r2SCAN+D3(BJ) gives BiAlPAs (No. 156) (remark: doubtful: it includes the strain energy of another functional's geometry) a ΔHf of -0.09 eV per atom. PW91 predicts that NbSiC2 (No. 160) has a N(E) within ~0.2 eV of EF of 0.465 states/eV per atom and a mean Fermi speed of 3.357 10⁵ m/s. PBEsol gives TiMoH (No. 8) a N(E) within ~0.2 eV of EF of 0.736 states/eV per atom and a mean Fermi speed of 3.521 10⁵ m/s. PBE+U predicts that calcite-type VBO3 (R-3c) has a lattice parameter along the a axis of 4.687 Å and a lattice parameter c of 14.84 Å. In experiments on it, a = 4.573, c = 14.32 Å (diffraction). r²SCAN predicts that Fe2IrPd (No. 123) has a net magnetization of 0.00 μB per atom. LDA gives paraelectric lithium niobate (No. 167) (remark: doubtful: it includes the strain energy of another functional's geometry) an energy relative to the R3c phase of 25.47 meV atom⁻¹. PBEsol predicts that ferberite (FeWO4) (P2/c) (spins alternating (001) planes) has a mean atomic volume of 10.7 Å3/atom. Measurements on FeWO4 (P2/c) find a volume of 11.26 Å³/atom (diffraction). r²SCAN gives ordered Zr0.25Ti0.75O2 (No. 115) (-3.6% biaxial strain in the (110) plane, other dimensions held) (remark: doubtful) a direction-averaged hole mass mh (harmonic mean) of 2.036 m_e. GW (G0W0 from PBE) predicts that CSi2O6 (No. 5) has a calculated lowest direct band-gap energy E_dir of 9.448 eV. PBEsol gives L12 NiAu3 (No. 221) a mean atomic volume of 15.4 Å3/atom. HSEsol predicts that ordered GaP0.4As0.6 (No. 44) has a calculated lowest direct band-gap energy E_dir of 1.806 eV. In experiments on GaP0.4As0.6 (alloy, F-43m), the band gap is 1.91 eV (300 K). WC predicts that HfZr2N3 (P-3m1) (-1.2% uniaxial strain along [11-20]) has a N(E) within ~0.4 eV of EF of 0.319 states/eV per atom. PBEsol predicts that A15 Nb3Si (No. 223) (remark: doubtful) has a density of states at the Fermi energy of 1.357 states/eV per atom. r²SCAN gives HfGeO4 (P-4m2) (at 8 GPa) a calculated lowest direct band-gap energy E_dir of 1.650 eV. PBE predicts that Sc6Mn16Pd7 (Fm-3m) has a lattice parameter along the a axis of 12.37 Å. SCAN gives ordered GaP0.75As0.25 (No. 8) a calculated lowest direct band-gap energy E_dir of 1.441 eV. PBE gives Sc2O3 (scandium oxide) (No. 167) a mean atomic volume of 11.9 Å3/atom. When Sc2O3 (Ia-3) is measured, the volume is 11.89 Å³/atom (296 K, diffraction). MACE-MPA-0 (machine-learned potential) predicts that Ga12P6BiSb4As (No. 8) has an arithmetic mean of the Voigt and Reuss shear moduli of 27.11 GPa, a Hill Young's modulus EH of 69.90 GPa, a ν_VRH of 0.289, an isotropic aggregate VP of 4.288 km s⁻¹, an isotropic aggregate VS of 2.335 km s⁻¹ and a Debye temperature from elastic constants of 265.4 K. PBE gives Ta2Ir3Pt3B2 (No. 99) (on the lattice of Hf2Ir3Pt3B2) a N(E) within ~0.2 eV of EF of 0.396 states/eV per atom. PBE+U gives Ba3Re2NiO9 (No. 194) a lattice parameter along the a axis of 5.856 Å and a lattice parameter c of 14.05 Å. PBEsol predicts that AlBNP (No. 156) (-3% biaxial strain in the (0001) plane, other dimensions held) has an electron band mass of 0.40 m_e. PBE predicts that rock-salt titanium nitride (No. 225) has a mean atomic volume of 9.6 Å3/atom. As measured, it has a volume of 9.49 Å³/atom (diffraction). PBEsol gives Pb2TiSnO6 (No. 25) (+0.75% biaxial strain in the (001) plane) a maximum first-shell bond length around lead of 2.897 Å and a relative change in the (001) interplanar spacing of -0.871 %. PET-MAD-S 1.6 (machine-learned potential) gives tetragonal lead titanate (-1.6% biaxial strain in the (001) plane) a mean atomic volume of 13.3 Å3/atom. As measured, unstrained PbTiO3 (P4mm) has a volume of 12.62 Å³/atom (298 K, diffraction).